We ran rSCAN on a nanosheet of Co2AsI (lattice parameters set to Fe2AsI values) (remark: doubtful) and found that its vacuum work function is 4.80 eV.
When Pb2InNbO6 (Pmm2, no. 25) is calculated with r2SCAN+rVV10, the CBM effective mass is 0.45 m0.
We ran MACE-MPA-0 (machine-learned potential) on ordered InGa0.5Al0.5O3 (R3, no. 146) and found that its cell volume per atom is 11.2 Å^3/atom.
When a nanosheet of NbReS3Se is calculated with GGA-PBEsol (remark: doubtful), the ionisation energy is 5.78 eV.
We ran r²SCAN on wurtzite CdTe (P63mc) and found that its CBM effective mass is 0.09 m0. Measurements on CdTe (phase not stated) find an electron mass of 0.096 m_e (zone-centre band edge, estimated for 0 K).
When Hf2ZrNbO8 (Pmm2, no. 25) is calculated with RPBE (remark: doubtful), the D(E) averaged from about 0.4 eV below to about 0.4 eV above E_F is 0.257 states/eV per atom.
When willemite-II Si3N4 is calculated with GGA-PBEsol, the heat of formation is -1.14 eV atom⁻¹. Measurements on Si3N4 (β, P63) find a formation enthalpy of -852 kJ/mol.
We ran GGA-PBE on InBNAs (P3m1, no. 156) and found that its heat of formation is -0.03 eV atom⁻¹.
We ran GGA-PBEsol on GaAlNP (P3m1, no. 156) (ε_[0001] = +3%, uniaxial) and found that its cell volume per atom is 15.3 Å^3/atom.
When MgGeSi2O7 (C2, no. 5) is calculated with GGA-PBEsol, the CBM effective mass is 0.44 m0.
We ran PET-OMAD-S (machine-learned potential) on NbSiC2 (P3m1) (P3m1 order with 38% unlike pairs) and found that its bulk modulus is 194 GPa.
When ZnSnS3 (P3m1, no. 156) (starting from the P3m1 structure) is calculated with PBE+D3(BJ), the CBM effective mass is 0.40 m0.
When K2NaGaP2 (Ibam, no. 72) (ε_[010] = -1.5%, uniaxial) is calculated with PET-OMAD-S (machine-learned potential), the cell volume per atom is 24.9 Å^3/atom. When unstrained K2NaGaP2 (Ibam) is measured, the volume is 25.56 Å³/atom (diffraction).
We ran GGA-PBEsol on AuNiO2 (P63/mmc, no. 194) and found that its cell volume per atom is 11.2 Å^3/atom.
We ran PET-MAD-S 1.6 (machine-learned potential) on In2NP (P3m1) and found that its bulk modulus is 90 GPa.
When lithium niobate-type ZnGeO3 ((10-10) in-plane biaxial strain of -2%) is calculated with GGA-PBE, the cell volume per atom is 9.7 Å^3/atom.